{"formula": "ordered Pb3P0.5As1.5", "sg": "No. 166", "case": "+0.5% biaxial strain in the (0001) plane", "xc": "PBEsol", "energy difference ΔE with respect to the unstrained lattice [meV atom⁻¹]": 0.162, "mean biaxial stress (tension positive) [GPa]": 0.191}
{"formula": "rock-salt CsBr", "sg": "No. 225", "xc": "MACE-MPA-0 (machine-learned potential)", "remark": "without LO-TO splitting", "top zone-centre optical mode [cm^-1]": 72, "expt.": "CsBr (Pm-3m): highest zone-centre phonon 76.39 cm⁻¹ (measured phonon dispersion)"}
{"formula": "LiPdO6Cl", "sg": "No. 149", "xc": "RPBE", "me* [m_e]": 1.59}
{"formula": "Pt2CuAl", "sg": "P4/mmm", "case": "-0.5% biaxial strain in the (100) plane", "xc": "PET-MAD-S 1.6 (machine-learned potential)", "energy difference ΔE with respect to the unstrained lattice [meV atom⁻¹]": 0.618, "mean biaxial stress (tension positive) [GPa]": -1.430}
{"formula": "HfWO4", "sg": "No. 119", "xc": "PBE", "V/N [Å3/atom]": 12.6}
{"formula": "ordered In0.5Ga1.5BN3", "sg": "No. 156", "xc": "PBEsol", "cell length a [Å]": 3.043, "c [Å]": 15.19, "ρ [g/cm3]": 5.860, "avg. NN distance rNN [Å]": 1.767}
{"formula": "YSc2In2N5", "sg": "No. 166", "xc": "PBEsol", "cell length a [Å]": 3.293, "c [Å]": 39.29, "ρ [g/cm3]": 6.460, "avg. NN distance rNN [Å]": 2.296}
{"formula": "wurtzite MgS", "sg": "No. 186", "xc": "PBE", "V/N [Å3/atom]": 23.6, "expt.": "MgS (Fm-3m): volume 17.61 Å³/atom (diffraction)"}
{"formula": "Ca3LaGe8", "sg": "No. 115", "xc": "PBE+D3", "remark": "doubtful: it includes the strain energy of another functional's geometry", "E_f [eV atom⁻¹]": -0.48}
{"formula": "YInN2", "sg": "No. 166", "xc": "PBE", "me* [m_e]": 0.18}
{"formula": "t-ZrO2", "case": "-3.6% biaxial strain in the (110) plane", "xc": "mBJ", "remark": "doubtful", "hole effective mass (harmonic mean over directions) [m_e]": 1.281}
{"formula": "ordered Hf0.5Zr0.5SiO4", "sg": "No. 119", "case": "+1.5% biaxial strain in the (001) plane", "xc": "PBE", "theoretical minimum direct band gap [eV]": 5.150}